Simulation summary

At the WC level, Al₃Cu₂Y (#191) (sheared by +4.5% between the [0001] and [112̄0] axes) shows a density of electronic states g(E) within roughly 0.2 eV on either side of the Fermi level of 0.273 states/eV per atom.

As measured, N4Ti3 (phase not stated) has an optical gap of 0.93 eV. At the DFT (PBEsol) level, N₄Ti₃ (#62) (remark: doubtful: the gap is so narrow that the bands may be crossed or inverted) shows a computed bandgap energy of 0.1 eV.

According to DFT (PBEsol), Fr4AgBr3 (Cmmm) has a heat of formation of -1.3 eV atom⁻¹.

According to PBEsol+DMFT, InO₄Rh (#14) has a max. long-lived d moment (PM state) of 0.535 μ_B, a maximum equal-time d-shell moment of 1.557 μ_B and a quasiparticle mass enhancement of 1.376.

According to DFT (PBEsol), alpha-Ti has a density of electronic states g(E) within roughly 0.2 eV on either side of the Fermi level of 1.129 states/eV per atom and a ⟨vF⟩ of 2.692 10⁵ m/s.

At the hybrid DFT (HSE06) level, C₂HfN₂Ti₃ (#65) (at the lattice parameters of Ti₃NbC₂N₂) shows a density of electronic states g(E) within roughly 0.2 eV on either side of the Fermi level of 0.261 states/eV per atom.

At the r2SCANh level, As₃Ga₄In₂Sb₃ (#156) shows a computed lowest direct bandgap of 0.379 eV.

At the hybrid DFT (HSE06) level, ZrNi6Al (P4/mmm) shows a density of electronic states g(E) within roughly 0.2 eV on either side of the Fermi level of 0.458 states/eV per atom, a shear modulus (VRH average) of 81.35 GPa, a Young's modulus (Voigt–Reuss–Hill average) of 213.6 GPa, a C11 of 251.9 GPa, a C12 of 167.1 GPa and a C13 of 153.8 GPa.

In the lab, KNO2 (monoclinic) shows a formation enthalpy of -354 kJ/mol. According to SevenNet-0+D3(BJ) (machine-learned potential), KNO₂ (#5) has a heat of formation of -1.1 eV atom⁻¹.

At the DFT (r2SCAN) level, pyrite-type N₂Sn shows a Poisson's ratio (Voigt–Reuss–Hill average) of 0.201, a vL (polycrystal) of 7.574 km s⁻¹, a transverse sound velocity vt of the polycrystalline aggregate of 4.634 km s⁻¹ and a Debye characteristic temperature from elastic data of 684.9 K.

According to hybrid DFT (HSE06), Cd₂Mg₂SSe₃ (#156) ((112̄0) plane strained biaxially by +2%, remaining dimensions unchanged) has a computed bandgap energy of 2.1 eV.

In experiments on NiTi (P21/m), the volume is 13.68 Å³/atom (diffraction). At the PET-OMAD-S (machine-learned potential) level, NiTi (P21/m) shows a volume per atom of 13 A^3/atom.

According to DFT (r2SCAN), O₇Ti₂Tl₂ (#12) has a computed bandgap energy of 2.2 eV.

According to MACE-MPA-0 (machine-learned potential), PTa (#109) ((001) plane strained biaxially by +1.6%, remaining dimensions unchanged) has a total energy per atom referenced to zero strain of 11.80 meV atom⁻¹ and an average in-plane stress (σxx + σyy)/2 (tensile > 0) of 7.306 GPa.

According to DFT (r2SCAN), B₂F₁₀Li₃Na (#12) (-0.5% isotropic strain within the (001) plane) has a volume per atom of 11 A^3/atom.

At the DFT (r2SCAN) level, Co₂GaHf (#123) shows a volume per atom of 13 A^3/atom.

According to hybrid DFT (HSE06), Ba₃S₉SrTa₂ (#164) has a computed lowest direct bandgap of 1.473 eV and a mh* (harmonic average over directions) of 0.753 m0.

According to DFT (PBEsol), AlMgSc₂ (#225) has a C44 of 78.27 GPa, a Poisson's ratio (Voigt–Reuss–Hill average) of 0.232, a vL (polycrystal) of 6.628 km s⁻¹, a transverse sound velocity vt of the polycrystalline aggregate of 3.915 km s⁻¹ and a Debye characteristic temperature from elastic data of 473.9 K.

At the AM05 level, alpha-GeTe (sheared by +3.6% between the [112̄0] and [11̄00] axes) shows a total energy per atom referenced to zero strain of 4.431 meV atom⁻¹ and a τ_shear of 1.479 GPa.

At the DFT (r2SCAN) level, LiPSn (#186) shows a volume per atom of 21 A^3/atom.

According to hybrid DFT (HSE06), Be₇PbS₅Se₃ (#156) (remark: doubtful: the gap is so narrow that the bands may be inverted) has a conduction-band effective mass of 1.00 m0.

At the DFT (r2SCAN) level, O₆OsRb₂Sr (#225) shows a conduction-band effective mass of 0.87 m0.

Experimentally, KTaO3 (Pm-3m) has a band gap of 3.6 eV (perovskite). According to DFT (r2SCAN), KTaO3 (Pm-3m) has a computed bandgap energy of 2.6 eV.

According to MACE-MPA-0 (machine-learned potential), MoSi₄TiV₂ (#6) has a shear modulus (VRH average) of 82.45 GPa, a Young's modulus (Voigt–Reuss–Hill average) of 208.3 GPa, a Poisson's ratio (Voigt–Reuss–Hill average) of 0.263, a vL (polycrystal) of 6.855 km s⁻¹, a transverse sound velocity vt of the polycrystalline aggregate of 3.888 km s⁻¹ and a Debye characteristic temperature from elastic data of 538.9 K.